DFT results

| Crystal | Symmetry | System | Theory | Remark | Result | experiment |
|---|---|---|---|---|---|---|
| ordered CdSe0.6Te0.4 | Cm | P_Te center (site 1 of 2), 1 in 6 | HSE06 | doubtful: the run may have ended in a false, metastable or unconverged electronic or spin state | computed widest gap near the Fermi level 0.812 eV; net spin moment of the cell 0.000 μB; largest spin moment on one atom 0.063 μB | CdSe0.6Te0.4 (hexagonal, P63mc): band gap 1.55 eV (film, optical absorption) |
| In7Te10 | R32 | Sn substituting for In (site 1 of 3), 1 in 14 | HSE06 | doubtful: a missing or small moment may come from starting with too little spin, or none | computed widest gap near the Fermi level 1.292 eV; computed gap between filled and empty levels 0.000 eV | - |
| Mg2SrI6 | - | Br_I center (next to 2 Mg and 1 Sr) in a sheet, 1 in 18 | r2SCAN | - | computed widest gap near the Fermi level 4.159 eV; computed gap between filled and empty levels 4.159 eV | - |
| PtBa4O6 | R-3c | - | DD-r2SCANH | - | computed widest gap near the Fermi level 4.120 eV; computed gap between filled and empty levels 4.120 eV | - |
| GaNi2AgF8 | Cmmm | Ag_Ni^{0} center, 24-atom cell | rMS-RPBEl | - | computed widest gap near the Fermi level 1.287 eV; computed gap between filled and empty levels 0.000 eV | - |
| MnSe | Pmm2 | Ag_Mn center (7-fold site), 1 in 12 | HSE06 | doubtful: the moment doesn't fit the electron count, so bands are partly filled on this k-mesh | computed widest gap near the Fermi level 1.314 eV; computed gap between filled and empty levels 0.000 eV; net spin moment of the cell 4.5 μB; largest spin moment on one atom 4.439 μB | undoped MnSe (NaCl type, Fm-3m): band gap 2.5 eV |
| Cs4SSe | R-3m | - | HSE06 | - | computed widest gap near the Fermi level 2.705 eV; computed gap between filled and empty levels 2.705 eV | - |
| pyrite-type SnO2 | Pa-3 | Te_Sn center, 1 in 8 | SOGGA11-X | - | computed widest gap near the Fermi level 4.087 eV; computed gap between filled and empty levels 4.087 eV | SnO2 (P42/mnm): band gap 3.6 eV (n-type) |
| Ga4HgAs4Se | R3m | - | PBE0 | - | computed widest gap near the Fermi level 1.566 eV; computed gap between filled and empty levels 1.566 eV | - |
| SnAgLa3Se7 | P63 | I_Se center (site 2 of 3), 1 in 14 | MGGAC | - | computed widest gap near the Fermi level 1.125 eV; computed gap between filled and empty levels 0.177 eV | - |
| CdB2GeO6 | R-3 | Bi_Cd center, 1 in 4 | r2SCAN | - | computed widest gap near the Fermi level 4.127 eV; computed gap between filled and empty levels 0.000 eV | - |
| LaF3 | P63/m | Zr_La center, 1 in 12 | CAM-B3LYP | - | computed widest gap near the Fermi level 7.588 eV; computed gap between filled and empty levels 5.393 eV; net spin moment of the cell 1 μB; largest spin moment on one atom 0.775 μB | undoped LaF3 (P-3c1): band gap 11.2 eV (at an unstated temperature) |
| ordered Mg0.5Zn0.5Se0.5Te0.5 | R3m | Br_Se center, 1 in 16 | PBEsol | - | computed widest gap near the Fermi level 1.433 eV; computed gap between filled and empty levels 0.000 eV | - |
| YSO | Cmce | - | PBEsol0 | - | computed widest gap near the Fermi level 2.846 eV; computed gap between filled and empty levels 2.846 eV | - |
| Au2CaGeS2Se2 | C2 | Si_Ge center, 1 in 4 | HSE06+D3(BJ) | - | computed widest gap near the Fermi level 1.430 eV; computed gap between filled and empty levels 1.430 eV | - |
| SnZnCu2S4 | I-42m | - | BEEF-vdW | doubtful | computed widest gap near the Fermi level 0.422 eV | - |
| spinel GeCu2O4 | I41/amd | Al_Cu center, 1 in 8 | HSE06 | - | computed widest gap near the Fermi level 2.591 eV; computed gap between filled and empty levels 0.000 eV | - |
| InAl2As3 | P3m1 | neutral Al vacancy (site 4 of 4), 36-atom cell | RS-DDH | doubtful: the moment doesn't fit the electron count, so bands are partly filled on this k-mesh | computed widest gap near the Fermi level 0.283 eV; computed gap between filled and empty levels 0.000 eV; net spin moment of the cell 0.500 μB; largest spin moment on one atom 0.056 μB | - |
| YSc2GaN4 | Pm | Mg substituting for Sc (site 2 of 2), 1 in 8 | B3LYP | doubtful: the moment doesn't fit the electron count, so bands are partly filled on this k-mesh | computed widest gap near the Fermi level 2.295 eV; computed gap between filled and empty levels 0.000 eV; net spin moment of the cell 0.750 μB; largest spin moment on one atom 0.168 μB | - |
| BaTiO3 | Amm2 | Mo substituting for Ti, 1 in 8 | Hartree-Fock | doubtful | computed widest gap near the Fermi level 10.60 eV | undoped BaTiO3 (P4mm): band gap 3.1 eV (single crystal) |
| BaMnO3 | R3m | neutral O vacancy (site 1 of 3), 30-atom cell | B1WC | - | computed widest gap near the Fermi level 2.600 eV; computed gap between filled and empty levels 2.600 eV; net spin moment of the cell 6 μB; largest spin moment on one atom 3.435 μB | - |
| InSc4Y2N7 | C2/m | - | r2SCAN+rVV10 | - | computed widest gap near the Fermi level 0.888 eV; computed gap between filled and empty levels 0.888 eV | - |
| AsS | P212121 | - | optB86b-vdW | - | computed widest gap near the Fermi level 1.657 eV; computed gap between filled and empty levels 1.657 eV | AsS (P21/c): band gap 2.4 eV (single crystal, photoconductivity threshold) |
| 6H-SiC | P63mc | Se_Si center (site 3 of 3), 1 in 24 | PBEsol | - | computed widest gap near the Fermi level 0.448 eV; computed gap between filled and empty levels 0.000 eV | undoped SiC (6H, P63mc): band gap 2.9 eV |